Simulation summary

Q: What does LC-ωPBE give for SiBi4Te7 (P-3m1) (+1.5% biaxial strain in the (0001) plane, other dimensions held)?
A: The calculated minimum direct energy gap is 4.820 eV.

Q: What does hybrid DFT (HSE06) give for SnK2SeTe (P2_1/m)?
A: The calculated minimum direct energy gap is 1.537 eV.

Q: What does r2SCAN+D3(BJ) give for C12H12S4 (P2_1/c) (at 4 GPa)?
A: The calculated minimum direct energy gap is 1.160 eV.

Task: estimate the HSE06+D3(BJ) result for GeO (germanium monoxide) (Pmma) (remark: doubtful).
Answer: calculated minimum direct energy gap 0.997 eV

Task: estimate the hybrid DFT (HSE06) result for Cu2Sc2Ba3O5S2 (I4/mmm) (-0.5% biaxial strain in the (110) plane).
Answer: calculated minimum direct energy gap 2.980 eV
When unstrained Cu2Sc2Ba3O5S2 (I4/mmm) is measured, the band gap is 3.27 eV (powder, diffuse reflectance).

Q: What does GW (G₀W₀@r2SCAN) give for C20H14N4 (P-1) (at 1.5 GPa)?
A: The calculated minimum direct energy gap is 3.721 eV.

Q: What does HSE06@PBE give for Sn5MgO6 (P4mm) (+2% biaxial strain in the (001) plane, other dimensions held)?
A: The calculated minimum direct energy gap is 2.087 eV.

Task: estimate the HSE06+D3(BJ) result for Zr4GeSSe9 (Cm).
Answer: calculated minimum direct energy gap 0.818 eV

Q: What does hybrid DFT (HSE06) give for AlCd2AgSe4 (I-42m)?
A: The calculated minimum direct energy gap is 1.861 eV, the G_VRH is 17.76 GPa, the Young's modulus (Voigt–Reuss–Hill average) is 47.94 GPa, the elastic stiffness coefficient c11 is 68.95 GPa, the elastic stiffness coefficient c12 is 45.78 GPa and the elastic stiffness coefficient c13 is 46.21 GPa.

Task: estimate the DFT-LDA result for C2H12Ga2N2 (P21/c) (+0.75% shear strain between [001] and [010]).
Answer: calculated minimum direct energy gap 4.596 eV

Task: estimate the SG4 result for AlZnCuSe3 (Cm).
Answer: calculated minimum direct energy gap 0.586 eV

Task: estimate the evGW0@r2SCAN result for C18H10Cl2O2S2 (P-1) (at 4.5 GPa).
Answer: calculated minimum direct energy gap 2.684 eV
Experimentally, C18H10Cl2O2S2 (P-1) at ambient pressure has an optical gap of 2.08 eV (295 K, optical spectroscopy).